First-principles data

bcc vanadium metal(11-20) slab, 10.7 Å film / DFT (PBEsol) / specific surface energy: 2.66 J/m2 [measured: V (bcc, Im-3m): mean surface energy 2.5 J/m²]
Nb5Se4(110) slab (space group I4/m), 20.9 Å film / HSE06 hybrid DFT / calculated bandgap energy: 0.00 eV [measured: bulk Nb5Se4 (I4/m): band gap 0 eV (a metal, no gap)]
Mg2Rh (space group Cmcm), neutral V_Mg center (12-fold site), 36-atom cell / MS-PBEl / electronic DOS in a window of about ±0.4 eV centered on the Fermi energy: 0.320 states/eV per atom
ZrS2Br2 (space group P-1), two-dimensional (2D) nanosheet, 4 layers / r2SCAN+D3(BJ) / electron affinity χ: 4.60 eV
Cu4TlIn3Te8 (space group C2) / r2SCAN meta-GGA (remark: doubtful: it includes the strain energy of another functional's geometry) / mixing energy relative to CuInTe2 and CuTlTe2 in the I-42d structure: 0.768 meV/atom
ScW2Al4 (space group I4/mmm), Zn_Al center, 1 in 16 / r2SCAN meta-GGA / lattice parameter a: 6.597 angstrom / unit cell dimension c: 5.288 angstrom / mean distance between the dopant and its 9 nearest neighbours: 2.720 angstrom / relative change in mean atomic volume: -0.261 %
Sc4Ru3In (space group P4/mmm), Zr substituting for Sc, 1 in 16 / HSE06 hybrid DFT / electronic DOS in a window of about ±0.4 eV centered on the Fermi energy: 0.402 states/eV per atom
chalcopyrite zinc tin diarsenide, Ca_Zn center, 1 in 8 / DFT (PBEsol) / substitution energy E_sub: -0.43 eV